formula & symmetry & system & theory & remark & result & experiment \\
\hline
rutile hafnium dioxide & - & biaxially strained by -3% in the (001) plane & PET-OMat-S (machine-learned potential) & - & energy relative to the unstrained cell 26.95 meV/atom; mean in-plane stress, positive in tension -11.71 GPa & - \\
Ta$_4$WTiC$_6$ & C2/m, monoclinic & - & revTPSS & - & density of states within about 0.4 eV of the Fermi level 0.326 states/eV per atom & - \\
BaHfZn2 & P4/mmm & - & SevenNet-l3i5 (machine-learned potential) & doubtful: it relaxed to a cell whose proportions differ from the given one's by over 8% & bulk modulus 44 GPa & - \\
Li$_6$CuGa & P$\bar{6}$m2, hexagonal & - & LDA & - & formation energy -0.07 eV per atom & - \\
MoW$_3$ & Fm$\bar{3}$m, cubic & biaxially strained by +1% in the (001) plane & optB88-vdW & - & volume 16.2 Å³ per atom & - \\
indium zinc sulfide & P6$_3$mc, hexagonal & - & PBE+D3(BJ) & - & lowest optical phonon at the zone centre (negative if imaginary) 18.43 cm⁻¹ & - \\
tetragonal perovskite SRO & I4/mcm, tetragonal & - & HSE06 & - & largest spin moment on one atom 1.437 μB & SrRuO3 (Pnma): ordered moment 1.4 μB (for Ru, neutron powder diffraction) \\
ScInN$_2$ & P4/mmm, tetragonal & - & r2SCAN & - & mean electron effective mass 0.13 electron masses & - \\
Ge$_2$As$_2$Te$_5$ & P$\bar{3}$m1, trigonal & ε$_{biax}$ = +2.4% in the (0001) plane, all other strains zero & r2SCAN+rVV10 & - & calculated smallest direct gap 0.437 eV & - \\
InBN2 & Pmm2 & - & LDA & doubtful: it includes the strain energy of another functional's geometry & formation energy -0.17 eV per atom & - \\
Zr$_3$Mo$_3$GaSn & R3, rhombohedral & uniaxial [1$\bar{1}$00] strain of +1.5% & LDA & - & volume 17.6 Å³ per atom & - \\
RuO2 & P42/mnm & - & GFN1-xTB (tight binding) & without LO-TO splitting & highest zone-center phonon frequency 532 cm⁻¹ & highest zone-centre phonon 716 cm⁻¹ (rutile, single crystal, B2g, highest of Raman-active modes only, Raman scattering) \\
β-Si3N4 & P63/m & - & PBE+D3(BJ) & - & volume 10.5 Å³ per atom & volume 10.39 Å³/atom (200 K, diffraction) \\
TaTi$_2$Ni$_2$Si$_3$ & Pm, monoclinic & - & LDA & - & density of states within about 0.2 eV of the Fermi level 0.857 states/eV per atom & - \\
ScBi$_2$FeO$_6$ & C2/m, monoclinic & - & PET-OMat-S (machine-learned potential) & - & volume 13.7 Å³ per atom & - \\
cubic barium strontium hafnium oxide BaSrHf2O6 & No. 225 & +0.5% biaxial strain in the (111) plane & PBE & - & volume 14.8 Å³ per atom & - \\
RuCo$_2$Si$_6$ & P$\bar{3}$m1, trigonal & biaxially strained by -1% in the (11$\bar{2}$0) plane & r2SCAN & - & calculated band gap 0.00 eV & - \\
ScGaO$_3$ & R3c, rhombohedral & - & PBE & - & volume 11.0 Å³ per atom & - \\
P-gold monobromide & - & - & HSE06@PBE & - & calculated smallest direct gap 2.406 eV & - \\
zincblende aluminum antimonide & - & biaxially strained by -1.2% in the (001) plane & PBE & - & volume 29.9 Å³ per atom & unstrained AlSb (F-43m): volume 28.86 Å³/atom (diffraction) \\
SnGe$_4$Se$_5$ & Cm, monoclinic & - & MACE-MPA-0 (machine-learned potential) & - & shear modulus (Hill average) 13.57 GPa; Young's modulus (Hill average) 35.68 GPa; Poisson's ratio (Hill average) 0.315; longitudinal speed of sound in a polycrystal 3.038 km/s; transverse speed of sound in a polycrystal 1.580 km/s; elastic Debye temperature 181.1 K & - \\
Ni$_3$Mn & Pm$\bar{3}$m, cubic & using the Be$_3$Mn cell parameters & LDA & - & net magnetic moment 0.79 μB per atom & unstrained Ni3Mn (Cu3Au type (L1_2), Pm-3m): saturation moment per atom 1.02 μB \\
Th$_2$Sb$_2$SeS & P2$_1$/m, monoclinic & at a pressure of 3 GPa & r2SCAN & - & lattice constant a 8.410 Å; lattice constant b 4.175 Å; lattice constant c 8.617 Å; density 8.984 g/cm³; mean distance to the nearest neighbour 2.935 Å & - \\
TiCuSn & P6$_3$mc, hexagonal & shear strain of +3% between the [1$\bar{1}$00] and [11$\bar{2}$0] directions & PBE & - & density of states within about 0.2 eV of the Fermi level 0.520 states/eV per atom & - \\